We ran MACE-MPA-0 (machine-learned potential) on titanium tin oxide (Ti₃SnO₈) (C222) and found that its volume is 12.4 Å³ per atom.
When cobalt nickel germanide (CoNiGe₂) (Pmn2₁) is calculated with CHGNet 0.3.0 (machine-learned potential), the volume is 13.4 Å³ per atom.
We ran PET-MAD-S 1.6 (machine-learned potential) on RbAlF4 (P4/mbm) and found that its volume is 13.7 Å³ per atom. Experimentally, RbAlF4 (P4/mbm) has a volume of 13.75 Å³/atom (diffraction).
When aluminum indium gallium telluride (AlIn₂GaTe₄) (I422) is calculated with PET-OMat-S (machine-learned potential), the volume is 30.7 Å³ per atom.
When gallium aluminum indium oxide (Ga₂AlInO₆) (R3) is calculated with PBE+D3, the volume is 10.4 Å³ per atom.
When rock-salt ScN (Fm-3m) is calculated with PBE, the volume is 11.4 Å³ per atom. Measurements on it find a volume of 11.46 Å³/atom (diffraction).
When Li₂CuAgGa₄S₈ (Amm2) is calculated with PBEsol, the volume is 19.8 Å³ per atom.
We ran PET-OMat-S (machine-learned potential) on SnGe₄C (Cm) and found that its volume is 21.6 Å³ per atom.
We ran PBE on SiGeO₄ (C222₁) and found that its volume is 15.3 Å³ per atom.
When Y2LaScSi4O14 (C2) is calculated with MACE-MPA-0 (machine-learned potential), the volume is 13.4 Å³ per atom.
When CdTeMoO6 (P-421m) is calculated with r2SCAN+D3(BJ), the volume is 13.9 Å³ per atom. In experiments on CdTeMoO6 (P-421m), the volume is 14.07 Å³/atom (293 K, diffraction).
We ran r²SCAN on hafnium titanium oxide (HfTiO₄) (C2/m) and found that its volume is 13.1 Å³ per atom.
We ran SevenNet-0 (machine-learned potential) on MgGeO₂ (Pnma) and found that its volume is 14.7 Å³ per atom.
When MgPd₃N₃F₃ (Pm) is calculated with PBE, the volume is 13.7 Å³ per atom.
When magnesium hafnium titanium oxide (Mg₂HfTiO₆) (R3m) is calculated with PBE, the volume is 13.1 Å³ per atom.
We ran PET-OMat-S (machine-learned potential) on MnCo3Si4 (R3) and found that its volume is 11.0 Å³ per atom.